{"formula": "WLi₄O₄", "sg": "I4/m, No. 87", "case": "-0.5% uniaxial strain along [100]", "xc": "DFT-PBEsol", "cell volume per atom [Å3/atom]": 10}
{"formula": "layered LiNiO2", "sg": "R-3m", "xc": "WC", "DOS within ~0.2 eV of E_F [states/eV per atom]": 0.609, "average Fermi velocity [10⁵ m/s]": 1.592, "spin polarization P close to the Fermi level [%]": 99.98, "largest atomic spin magnetic moment [Bohr magnetons]": 0.780}
{"formula": "3R-MoSSe", "sg": "R3m, No. 160", "case": "+2% biaxial strain in the (0001) plane", "xc": "SevenNet-0+D3(BJ) (machine-learned potential)", "cell volume per atom [Å3/atom]": 19}
{"formula": "Au₃RbPI", "sg": "P3m1, No. 156", "case": "+4.5% shear strain between [11-20] and [0001]", "xc": "DFT-HSE06", "calculated energy band gap [eV]": 0.6}
{"formula": "In₄P₂NSb", "sg": "R3m, No. 160", "xc": "DFT (LDA)", "formation enthalpy [eV atom⁻¹]": 0.0}
{"formula": "Ta₂ScLuSe₈", "sg": "Cm, No. 8", "xc": "DFT-PBE", "unit-cell parameter a [Å]": 19.30, "b-axis length [Å]": 5.021, "c lattice constant [Å]": 6.853, "mass density [g/cm³]": 6.078, "nearest-neighbor distance averaged over all atoms [Å]": 2.526, "interaxial angle β in the conventional cell [°]": 93.29}
{"formula": "AlGaPSb", "sg": "Cm, No. 8", "xc": "PET-MAD-S 1.6 (machine-learned potential)", "Debye temperature from elastic constants [K]": 336.7}
{"formula": "GaIn₂Sb₃", "sg": "P3m1, No. 156", "xc": "DFT-r2SCAN", "mass density [g/cm³]": 5.551, "nearest-neighbor distance averaged over all atoms [Å]": 2.747, "unit-cell parameter a [Å]": 4.539, "c lattice constant [Å]": 11.14, "⟨d_NN⟩ (Sb site, 4-fold coordination) [Å]": 2.783}
{"formula": "PbSnHfNbO6", "sg": "F-43m", "xc": "SCAN", "calculated energy band gap [eV]": 0.0}
{"formula": "YSi₂NbO₈", "sg": "I4̄, No. 82", "case": "+0.75% biaxial strain in the (100) plane", "xc": "SevenNet-0+D3(BJ) (machine-learned potential)", "cell volume per atom [Å3/atom]": 10}
{"formula": "YSc2InN4", "sg": "R3m", "xc": "PET-OMAD-S (machine-learned potential)", "cell volume per atom [Å3/atom]": 12}
{"formula": "ZrN (zirconium mononitride)", "sg": "P6₃/mmc, No. 194", "xc": "DFT-PBE", "mass density [g/cm³]": 7.207, "nearest-neighbor distance averaged over all atoms [Å]": 2.299, "unit-cell parameter a [Å]": 3.193, "c lattice constant [Å]": 5.493, "⟨d_NN⟩ (Zr site, 6-fold coordination) [Å]": 2.299, "measured": "ZrN (fcc, Fm-3m): density 7.35 g/cm³"}
{"formula": "NiCo₂Fe₃", "sg": "P2/m, No. 10", "case": "+2% biaxial strain in the (100) plane", "xc": "DFT-PBEsol", "net magnetic moment μ [μ_B/atom]": 2.1}
{"formula": "Al₆CuNi₅", "sg": "Cmmm, No. 65", "xc": "EAM (force field)", "remark": "without LO-TO splitting", "maximum zone-center phonon frequency (no LO-TO splitting) [cm⁻¹]": 317}
{"formula": "MgAgAs-type PtTiGe", "case": "-0.5% biaxial strain in the (111) plane", "xc": "DFT (LDA)", "remark": "doubtful: it includes the strain energy of another functional's geometry", "E(ε) − E(0) [meV per atom]": -1.545}
{"formula": "demicheleite-(Br) (bismuth sulfide bromide)", "sg": "Pnma, No. 62", "case": "-4.5% biaxial strain in the (100) plane", "xc": "HSE06@PBE", "calculated energy band gap [eV]": 2.4, "measured": "unstrained BiSBr (SbSI type, Pnma): band gap 1.88 eV"}
{"formula": "Hg5Se4Te", "sg": "I-4m2", "case": "-1% uniaxial strain along [001]", "xc": "Stillinger-Weber (force field)", "cell volume per atom [Å3/atom]": 29}
{"formula": "ZrTiO₄ (zirconium titanate)", "sg": "I4̄m2, No. 119", "case": "+2% biaxial strain in the (001) plane", "xc": "DFT (LDA)", "remark": "without LO-TO splitting", "maximum zone-center phonon frequency (no LO-TO splitting) [cm⁻¹]": 637, "measured": "unstrained ZrTiO4 (alloy, Pbcn): highest zone-centre phonon 799 cm⁻¹ (Raman spectroscopy)"}
{"formula": "PtNi", "sg": "P3m1, No. 156", "case": "spins ferromagnetic", "xc": "DFT-PBEsol", "DOS within ~0.4 eV of E_F [states/eV per atom]": 1.483, "spin polarization P close to the Fermi level [%]": -51.48, "largest atomic spin magnetic moment [Bohr magnetons]": 0.824, "measured": "Ni0.5Pt0.5 (alloy, Fm-3m): ordered moment 0.28 μB (for Ni, magnetic diffuse neutron scattering)"}
{"formula": "MoWO₆", "sg": "Pmn2₁, No. 31", "case": "+1% biaxial strain in the (010) plane", "xc": "HSE06@PBE", "calculated E_g (direct) [eV]": 4.091}
{"formula": "SnCdSeTe", "sg": "P3m1, No. 156", "xc": "PET-OMat-S (machine-learned potential)", "cell volume per atom [Å3/atom]": 35}
{"formula": "VMoP₂Br₂", "sg": "P6̄m2, No. 187", "case": "on the lattice of MoVP2Cl2", "xc": "rev-vdW-DF2", "calculated energy band gap [eV]": 0.0}
{"formula": "stannite-type InZn₂CuSe₄", "case": "at 2 GPa", "xc": "DFT-PBE", "unit-cell parameter a [Å]": 5.737, "c lattice constant [Å]": 11.50, "mass density [g/cm³]": 5.483, "nearest-neighbor distance averaged over all atoms [Å]": 2.448, "distance from selenium to the closest atom in its first coordination shell [Å]": 2.406, "longest Se–X distance (X = first-shell neighbor) [Å]": 2.613}
{"formula": "Zn₄MgCaAs₄", "sg": "P2/m, No. 10", "case": "-3.6% biaxial strain in the (001) plane, other dimensions held", "xc": "DFT-PBEsol", "remark": "without LO-TO splitting", "maximum zone-center phonon frequency (no LO-TO splitting) [cm⁻¹]": 258}
{"formula": "TaNb3As2P2", "sg": "Cm", "case": "+1% biaxial strain in the (001) plane", "xc": "DFT-PBEsol", "cell volume per atom [Å3/atom]": 17}
{"formula": "Al₄PAs₃", "sg": "Cm, No. 8", "case": "-2.25% biaxial strain in the (001) plane, other dimensions held", "xc": "PBE0@PBE", "calculated energy band gap [eV]": 2.9}
{"formula": "In₄O₄SSe", "sg": "Pmmm, No. 47", "case": "+2% biaxial strain in the (001) plane", "xc": "PET-MAD-S 1.6 (machine-learned potential)", "cell volume per atom [Å3/atom]": 18}
{"formula": "LuGa3", "sg": "Pm-3m", "xc": "DFT (LDA)", "remark": "doubtful", "average Fermi velocity [10⁵ m/s]": 7.785}
{"formula": "La2MnFeO6", "sg": "Fm-3m", "xc": "PET-OMat-S (machine-learned potential)", "bulk elastic modulus [GPa]": 113}
{"formula": "Al₃Mg", "sg": "Cmmm, No. 65", "case": "+1.5% biaxial strain in the (001) plane", "xc": "MEAM (force field)", "E(ε) − E(0) [meV per atom]": 2.424, "average in-plane stress (tensile positive) [GPa]": 1.417}
{"formula": "Zn3Ga2O6", "sg": "R3m", "xc": "DFT (LDA)", "conduction-band effective mass [m₀]": 0.16}
{"formula": "ZrSrO₂Te", "sg": "P4/mmm, No. 123", "xc": "DFT (LDA)", "cell volume per atom [Å3/atom]": 20}